La3FeGaS7 (P63): calculated and measured properties

Volume. Experiment gives 22.52 Å³/atom (173 K, diffraction). Calculations give 22.86 Å³/atom with r2SCAN.